First-principles data

vanadium monosulfide in #1
functional: r2SCAN+rVV10
volume: 15.9 Å³ per atom
experiment: VS (P63/mmc): volume = 14.21 Å³/atom (diffraction)

zirconium diselenide in #186
functional: optB86b-vdW
volume: 25.6 Å³ per atom